Calculated properties

r²SCAN gives the neutral O vacancy (VO) in ZrSiO (space group P4/nmm, No. 129) (vs. pure elements, 24 atoms/cell) an E_f of 5.58 eV.

LDA gives a neutral W antisite on the Mo site (WMo) (site 2 of 5) in ordered W0.375Mo0.625N (space group Pm, No. 6) (vs. pure elements, 32 atoms/cell) an E_f of 0.53 eV.

r²SCAN predicts that a neutral Ga-on-As antisite in GaBPAs (space group R3m) (28-atom cell, from the pure elements) (remark: doubtful: it includes the strain energy of another functional's geometry) has an E_f of 1.35 eV.

GGA-PBE predicts that the neutral Al vacancy (VAl) (site 2 of 4) in ordered In0.2Al0.8Sb (space group Cm, No. 8) (vs. pure elements, 30 atoms/cell) (remark: doubtful) has an E_f of 2.45 eV.

PET-OMAD-S (machine-learned potential) gives a neutral Nb antisite on the Ta site (NbTa) (site 1 of 2) in ordered Ta0.75Nb0.25Se2 (space group P-6m2, No. 187) (vs. pure elements, 36 atoms/cell) (remark: doubtful: it includes the strain energy of another functional's geometry) an E_f of -0.14 eV.

GGA-PBEsol predicts that neutral Cu at an interstitial site (Cu_i) in ordered Cd0.5Zn0.5Te (space group P1, No. 1) (vs. pure elements, 32 atoms/cell) (remark: doubtful) has an E_f of 1.97 eV.

GGA-PBE gives the neutral Ga vacancy (VGa) (site 5 of 6) in ordered GaP0.5As0.5 (space group P3m1, No. 156) (vs. pure elements, 36 atoms/cell) (remark: doubtful: it includes the strain energy of another functional's geometry) an E_f of 3.77 eV.

GGA-PBE predicts that neutral B at an interstitial site (B_i) in manganese sulfide (space group R-3m, No. 166) (Mn-rich limit, 28-atom supercell) (remark: doubtful: it includes the strain energy of another functional's geometry) has an E_f of 2.65 eV.

PBE+rVV10L gives neutral H at an interstitial site (H_i) in ordered W0.75Mo0.25S2 (space group P-6m2, No. 187) (vs. pure elements, 48 atoms/cell) (remark: doubtful: it includes the strain energy of another functional's geometry) an E_f of 1.73 eV.

PET-OMat-S (machine-learned potential) predicts that a neutral Li interstitial in BaLiAgGeSe4 (space group I-4) (32-atom cell, from the pure elements) has an E_f of -0.85 eV.

SevenNet-l3i5 (machine-learned potential) gives a neutral lattice vacancy (VSn) in face-centered cubic tin (vs. pure elements, 27 atoms/cell) an E_f of 0.26 eV. Measurements on Sn (I41/amd) find a vacancy formation energy of 0.54 eV (by Doppler broadening of positron annihilation).

PET-OMat-S (machine-learned potential) gives a neutral P vacancy (site 1 of 2) in Al5P4As (space group Cm) (30-atom cell, from the pure elements) an E_f of 3.91 eV.